Simulation summary

At the r²SCAN level, Al1 Au1 Pt1 Ti1 [F4̄3m] shows a V/N of 15.8 Å³/atom. According to r2SCAN+rVV10, Ag3NbTe2S2 [Cmm2] has a V/N of 29.1 Å³/atom. At the r²SCAN level, Mo4 Nb5 V1 [P4/mmm] shows a V/N of 16.6 Å³/atom. At the r2SCAN+rVV10 level, Ag1 Br1 Ca1 Te1 [R3̄m] shows a V/N of 29.1 Å³/atom. According to r2SCAN+rVV10, TlPb2PuBr8 [P2/m] has a V/N of 36.7 Å³/atom. In the lab, C5H3N3O2 (P21/c) shows a volume of 10.40 Å³/atom (150 K, diffraction). At the r2SCAN+rVV10 level, C₅H₃N₃O₂ [P2₁/c] shows a V/N of 10.0 Å³/atom. At the r²SCAN level, Cs2 O8 Pd1 S2 [P1̄] shows a V/N of 19.7 Å³/atom. At the r2SCAN+rVV10 level, Ac1 Li1 Se3 Sn1 [P2₁/m] shows a V/N of 28.0 Å³/atom. According to r²SCAN, La2FeSi3 [Fmmm] has a V/N of 21.8 Å³/atom. At the r2SCAN+rVV10 level, C₁₀H₁₄O₅ [Cc] shows a V/N of 8.1 Å³/atom. According to r²SCAN, α-lithium hexafluoroaluminate has a V/N of 9.4 Å³/atom. According to r²SCAN, Al4 Ca1 Mg1 [F4̄3m] has a V/N of 19.9 Å³/atom. At the r²SCAN level, La3AgAl3 [C2/m] shows a V/N of 26.0 Å³/atom. At the r²SCAN level, Pd1 Pt1 Sc1 Ti1 [F4̄3m] shows a V/N of 16.7 Å³/atom. At the r2SCAN+rVV10 level, Br6 Nb1 Rb3 [P2₁/c] shows a V/N of 35.9 Å³/atom. As measured, La2Cu2O5 (Pbam) has a volume of 12.53 Å³/atom (diffraction). At the r²SCAN level, La2Cu2O5 [P-1] shows a V/N of 12.9 Å³/atom. At the r²SCAN level, quaternary Heusler CrFeCoGa [F-43m] shows a V/N of 12.0 Å³/atom. At the r2SCAN+rVV10 level, Cl4 K1 Pd1 Rb1 [Pmmm] shows a V/N of 29.7 Å³/atom. According to r²SCAN, Ba2MnPt4Sb3 [P-4m2] has a V/N of 23.6 Å³/atom. According to r2SCAN+rVV10, CaY5Te6 [C2/m] has a V/N of 29.2 Å³/atom. According to r²SCAN, Ta3Mn8In [P3m1] has a V/N of 14.3 Å³/atom. At the r2SCAN+U level, Ca1 Cl6 Pu1 Rb1 [P3̄1c] shows a V/N of 34.8 Å³/atom. At the r2SCAN+U+rVV10 level, I12 V2 W1 [C2/m] shows a V/N of 35.5 Å³/atom. According to r2SCAN+rVV10, RbMnSe2 [I-4m2] has a V/N of 27.7 Å³/atom. According to r²SCAN, Pu1 Ru2 Yb1 [R3̄m] has a V/N of 19.4 Å³/atom. At the r²SCAN level, Ga1 Ir1 Ni2 [P4/mmm] shows a V/N of 12.2 Å³/atom. At the r²SCAN level, Cs1 F8 Pu2 [C2/m] shows a V/N of 16.4 Å³/atom. At the r²SCAN level, TaCuZn2 [P4/mmm] shows a V/N of 14.1 Å³/atom. According to r²SCAN, Y2Mg3In3 [Pmmm] has a V/N of 24.1 Å³/atom. At the r²SCAN level, Cu1 Sb1 Sn1 [F4̄3m] shows a V/N of 23.1 Å³/atom. At the r²SCAN level, Al2 Pt9 Ti1 [P4/mmm] shows a V/N of 14.8 Å³/atom. Measurements on SrRuO3 (Pnma) find a volume of 12.08 Å³/atom (diffraction). According to r²SCAN, SrRuO3 [Pnma] has a V/N of 12.1 Å³/atom.